SevenNet-0 (machine-learned potential) gives cubic perovskite calcium titanium oxide a bulk modulus B of 176 GPa. As measured, CaTiO3 (Pnma) has a bulk modulus of 167.1 GPa (polycrystal, pulse-echo ultrasonics).

SevenNet-l3i5 (machine-learned potential) gives cubic zinc aluminate in Fd$\bar{3}$m (at the lattice parameters of ZnGa$_2$O$_4$) a bulk modulus B of 127 GPa. In the lab, unstrained ZnAl2O4 (Fd-3m) shows a bulk modulus of 211 GPa (polycrystal).

rSCAN predicts that zinc-blende CdTe in F-43m has a mean atomic volume of 35.3 Å³ per atom. Experiment gives it a volume of 34.01 Å³/atom (diffraction).

HSEsol gives a sheet of Sn2TeSSe2 (+1.5% biaxial strain in its plane) (remark: doubtful) a WF of 5.62 eV.

GW (G0W0 from PBE) gives rhombohedral Na$_2$HCl in R$\bar{3}$m a theoretical E$_g$ of 6.52 eV.

DFT (PBE) predicts that orthorhombic copper disulfide in Pnnm ([100] axis strained uniaxially by +1.5%) has an a-axis length of 4.790 Å, a b-axis lattice constant of 5.816 Å, a lattice constant c of 3.617 Å, a mass per unit volume of 4.207 g/cm^3, an average nearest-neighbor distance ⟨d$_{NN}$⟩ of 2.171 Å and a shortest S–X distance (X in the first shell) of 2.036 Å. As measured, unstrained CuS2 (pyrite type, Pa-3) has a density of 4.24 g/cm³.

HSE06@PBE predicts that a nanosheet of SnSSe (+1.2% equibiaxial in-plane strain) has a theoretical E$_g$ of 1.73 eV.

r2SCAN+SOC predicts that orthorhombic ZrTa in Cmmm has a D(E$_F$) of 1.532 states/eV per atom and an average Fermi velocity of 4.218 10⁵ m/s.

DFT (PBEsol) predicts that In2NP in P-4m2 has a bulk modulus B of 91 GPa.

PBE+D3(BJ) predicts that monoclinic Bi$_2$Sb$_2$SeTe$_5$ in Cm has a shortest Te–X distance (X in the first shell) of 2.965 Å and a longest Te–X distance (X = first-shell neighbor) of 3.245 Å.

DFT (PBEsol) gives tetragonal Zr$_2$HfS$_6$ in I4/mmm (at 6 gigapascals) an average DOS within approximately ±0.2 eV of the Fermi level of 0.207 states/eV per atom.

PW91 predicts that InAuSb2 in P3m1 (on the lattice of InGaSb2) has an average DOS within approximately ±0.2 eV of the Fermi level of 0.814 states/eV per atom and an average Fermi velocity of 4.450 10⁵ m/s.

optB88-vdW gives Y2Mg3Zn5 in Amm2 an average DOS within approximately ±0.2 eV of the Fermi level of 0.557 states/eV per atom.

rev-vdW-DF2 predicts that GaN5O14 in I-4 (+3% biaxial strain in the (001) plane) has a mean atomic volume of 12.9 Å³ per atom. Measurements on unstrained GaN5O14 (C2) find a volume of 12.78 Å³/atom (173 K, diffraction).

revPBE+D3(BJ) gives a nanosheet of germanium carbide (+1.6% uniaxial strain along the shortest lattice vector, other dimensions fixed) an E$_{vac}$ − E$_{VBM}$ of 4.74 eV.

rev-vdW-DF2 predicts that ZrSSe in P63mc (at 1 GPa) has a theoretical E$_g$ of 0.00 eV. Measurements on ZrSSe (alloy, P-3m1) at ambient pressure find a band gap of 1.32 eV (optical absorption).

PBE0@PBE predicts that orthorhombic Pb$_2$BiNbO$_6$ in Pmm2 has a theoretical E$_g$ of 3.01 eV.

DFT (PBE) gives trigonal In$_2$BSb$_3$ in P$\bar{3}$m1 an average DOS within approximately ±0.2 eV of the Fermi level of 0.443 states/eV per atom.

LAK predicts that orthorhombic HfFe$_6$Ga$_6$ in Immm has a theoretical E$_g$ of 0.00 eV.

DFT (PBE) gives Cu2ZnSnSe4 in I-42m (+3% biaxial strain in the (001) plane) a strain energy of 7.999 meV atom⁻¹.

PET-OMat-S (machine-learned potential) gives SnSi4C5 in I-4m2 a lowest q = 0 optical phonon frequency ν$_{opt}$ (minus sign if imaginary) of 137.7 1/cm.

PET-OMAD-S (machine-learned potential) predicts that TaW3O8 in Pmmm (-2.25% biaxial strain in the (100) plane, other dimensions held) has a strain energy of 25.46 meV atom⁻¹ and an average in-plane normal stress (+ tensile, − compressive) of -17.08 GPa.

MS2 predicts that a sheet of HfNbTe4 has a WF of 4.68 eV.

DFT-LDA gives NaGaSeTe in P-6m2 an average DOS within approximately ±0.2 eV of the Fermi level of 0.882 states/eV per atom.

AM05 predicts that cubic NaSn$_3$ in Pm$\bar{3}$m has a theoretical E$_g$ of 0.00 eV.

DFT-LDA predicts that hexagonal ReSeTe in P$\bar{6}$m2 has an average DOS within approximately ±0.2 eV of the Fermi level of 0.984 states/eV per atom and a largest single-site spin moment (m$_{max}$) of 0.000 μB.

r2SCAN meta-GGA predicts that trigonal TaHfN in P31m has a heat of formation of -1.25 eV per atom.

HSE06@PBE predicts that Zn2SSe in Pmn21 (+1.6% biaxial strain in the (010) plane) has a theoretical minimum direct band gap of 2.566 eV.

PET-OMat-S (machine-learned potential) gives monoclinic MgTi$_2$P$_2$Cl$_2$ in Cm a polycrystalline shear modulus in the Voigt-Reuss-Hill approximation of 21.59 GPa, a Young's modulus E in the Hill approximation of 55.20 GPa, a VRH Poisson's ratio of 0.278, a longitudinal wave velocity of the polycrystalline aggregate of 4.801 km/s, a polycrystalline transverse sound velocity of 2.661 km/s and a Debye temperature from elastic constants of 326.9 K.

DFT-LDA gives TiMoCoAl5 in P4/mmm (+1.5% uniaxial strain along [100], other dimensions held) an average DOS within approximately ±0.2 eV of the Fermi level of 0.743 states/eV per atom, a strain energy of 1.777 meV atom⁻¹ and a σ$_{uniaxial}$ (tensile > 0) of 2.981 GPa.

SevenNet-0 (machine-learned potential) gives rhombohedral yttrium(III) oxide in R$\bar{3}$ (at 2 gigapascals) a relative enthalpy ΔH vs. the R$\bar{3}$c polymorph of 74.51 meV atom⁻¹.

DFT (PBE) gives CoFe8Ge2Tm in No. 141 a heat of formation of -0.12 eV per atom.